At the r2SCAN level, SrGeO3 [P2_12_12_1, orthorhombic] shows a gap slope with pressure of 37.1 meV/GPa, a calculated gap slope with log volume of -2.17 eV, a calculated least direct gap slope with log volume of -1.71 eV and a hydrostatic bulk modulus of 58.5 GPa. Experiment gives SrGeO3 (Pm-3m) a bulk modulus of 194 GPa (powder X-ray diffraction in a diamond anvil cell). At the r2SCAN+rVV10 level, Tl3YbSe3 [P21/m] shows a formation energy of -0.97 eV per atom. At the r2SCAN level, RbKNa2Li12Si4O16 [I4/m] shows a distance to the next valence band of 0.02 eV. According to HSE06, IrBrF2 [C2/m, monoclinic] has a calculated least direct gap of 2.78 eV, a calculated band gap with spin-orbit coupling of 2.70 eV and a calculated least direct gap with spin-orbit coupling of 2.76 eV.